GGA-PBE predicts that GdPd2Pb (Fm-3m) has a volumetric mass density of 11.45 g/cm^3, a signed distance to the hull of all other phases (positive above) of 27 meV per atom, a cohesion energy of 4.18 eV/atom and a DOS at EF of 0.59 per eV per atom.

HSE gives LaTe2 (P2_1/c, No. 14) a theoretical E_gap of 0.0 eV.

In experiments on LaCoO3 (Pm-3m), the volume is 11.15 Å³/atom (diffraction). r²SCAN predicts that cubic LaCoO3 (Pm-3m) has a volume of 11 Å³ per atom.

r²SCAN gives Mn3FeSnAs (Pmm2, No. 25) a ΔEf of -0.1 eV/atom.

r2SCAN+U gives Cs3Mo2Cl9 (R3m) a saturation magnetization of 0.00 T.

PBEsol+DMFT at 600 K with a fixed double counting, paramagnetic gives Mn5C2 (C2/c, No. 15) (double counting: fixed, kelvin: 600) a gap in the paramagnetic DMFT spectral function of 0.0 eV, a DMFT persistent local moment of 2.2 Bohr magnetons and a DMFT local moment μ_loc (instantaneous) of 2.85 Bohr magnetons.

r²SCAN predicts that SrCo3B2 (P6/mmm, No. 191) has a ΔEf of -0.1 eV/atom.

r2SCAN+rVV10 gives HgCdTe2 (Pbam, No. 55) a modulus of rigidity (G) of 11.5 GPa and a Young's modulus of elasticity of 30.3 GPa.

the Hubbard-I limit (on PBEsol, with multiplets scaled to measurement) predicts that Sm2Bi (P-62m, No. 189) has an E(empty 4f) − EF of 0.40 eV and a Ln valence from DFT+Hubbard-I of 3.

GGA-PBE predicts that K2AgAs (Cmcm, No. 63) has a ΔEf of -0.4 eV/atom.

r²SCAN predicts that TaVTc2 (Fm-3m) has a volume of 15 Å³ per atom.

r²SCAN predicts that CsNaH2 (Cmce, No. 64) has a bulk modulus B of 12 GPa.